Calculated properties

* ordered Cd1.5Hg0.5MnTe3 [P3m1, #156]: SevenNet-0+D3(BJ) (machine-learned potential) (remark: not the ground state) bulk modulus B 38 GPa
* palladium monosilicide [P4/nmm, #129]: AM05 E_form -0.59 eV/atom [measured: PdSi (Pnma): formation enthalpy = -57.7 kJ/mol, or -0.299 eV/atom (298 K)]
* ordered Hf0.5Zr0.5As0.5P0.5 [P6_3mc, #186]: PBEsol V/N 18.6 A^3/atom
* InGaAl4P2As4 [Cm], +1% biaxial strain in the (100) plane: HSE06 calculated band gap 2.13 eV
* ScTiN [P-6m2, #187]: PET-OMAD-S (machine-learned potential) elastic stiffness coefficient c44 38.99 GPa, Hill-averaged Poisson ratio 0.266, polycrystalline longitudinal sound velocity 6.902 km s⁻¹, transverse acoustic velocity vT in polycrystalline form 3.897 km s⁻¹, elastic-constant Debye temperature TD 541.1 K
* In2Al [I4/mcm, #140]: SevenNet-l3i5 (machine-learned potential) (remark: doubtful: it relaxed to a cell whose proportions differ from the given one's by over 8%) V/N 24.0 A^3/atom
* Mo3S5Te [Cm]: r²SCAN+D3(BJ) lowest Γ-point phonon frequency excluding acoustic modes (imaginary reported as negative) 141.7 1/cm
* YInNb2O8 [P2, #3]: HSE06 (remark: doubtful: it includes the strain energy of another functional's geometry) enthalpy of mixing ΔH_mix from the P2/c end members InNbO4 and YNbO4 19.02 meV atom⁻¹
* ordered Cd0.75Zn0.25S [P3m1, #156]: GW (G0W0 from HSE06) calculated band gap 2.62 eV
* CuAu-type NiPt: PET-OMat-S (machine-learned potential) (remark: without LO-TO splitting) top zone-centre optical mode 236 1/cm
* LaCuGe2 [R-3m]: LDA E_form -0.48 eV/atom
* Mn3Co4Pb [I4/mmm, #139]: r2SCAN E_form 0.04 eV/atom
* ZrCu3S4 [P-43m]: HSE06 calculated band gap 0.00 eV
* BaPdZnGa [R3m]: PBEsol E_form -0.50 eV/atom
* magnesium hafnate [R-3, #148]: PBEsol V/N 11.4 A^3/atom
* MgAl2Se4 [P-42m]: r²SCAN+D4 (remark: doubtful) directional harmonic mean hole mass ⟨1/mh*⟩⁻¹ 0.868 mₑ
* RbCaIrH6 [F-43m, #216]: PBEsol effective mass of electrons 0.66 mₑ
* Mg6CdZnSe8 [P4/mmm]: HSE06 calculated band gap 0.40 eV
* GeZr2O6 [Cm, #8]: PBEsol static εr 22.4
* SrMg2N2 [P-3m1, #164], biaxial ε∥ = +1%, (0001) plane: r²SCAN0 V/N 14.3 A^3/atom
* CsBiS2 [R3m, #160]: r2SCAN elastic stiffness coefficient c13 24.60 GPa, elastic stiffness coefficient c33 77.04 GPa, elastic stiffness coefficient c44 20.40 GPa, Hill-averaged Poisson ratio 0.275, polycrystalline longitudinal sound velocity 3.522 km s⁻¹, transverse acoustic velocity vT in polycrystalline form 1.961 km s⁻¹
* Rb2Ca2SbBi [P4mm, #99], under uniaxial strain of -3% in the [100] direction: SevenNet-0 (machine-learned potential) V/N 43.0 A^3/atom
* Ir2MgAl [P4/mmm, #123]: r2SCAN V/N 14.0 A^3/atom
* CaH4O2Br2 [C2/m, #12]: HSE06 calculated band gap 6.02 eV
* Si3GeSn2 [I-4m2, #119], biaxial ε∥ = +2%, (001) plane: PET-OMAD-S (machine-learned potential) V/N 25.4 A^3/atom
* Cu3Au-type VIr3, external pressure of 9 GPa: CHGNet 0.3.0 (machine-learned potential) (remark: without LO-TO splitting) top zone-centre optical mode 180 1/cm
* antiperovskite Ba3SnO [Pm-3m, #221]: CAM-B3LYP V/N 33.4 A^3/atom [measured: volume = 32.34 Å³/atom (diffraction)]
* SnSi2 [I-4m2, #119], external pressure of 6 GPa: LDA V/N 22.6 A^3/atom
* MgZnGeS4 [I-4, #82], under uniaxial strain of -2.4% in the [110] direction: DD-r²SCANH calculated Eg^dir 4.100 eV
* NaMg3ZnPAs2 [Pmm2, #25]: r2SCAN (remark: without LO-TO splitting) top zone-centre optical mode 339 1/cm
* ZrPt3S8 [P-3m1, #164], with the lattice vectors of Hf3ZrS8: rVV10 lowest Γ-point phonon frequency excluding acoustic modes (imaginary reported as negative) -102.6 1/cm
* MgYPd2 [P4/mmm]: TM V/N 18.5 A^3/atom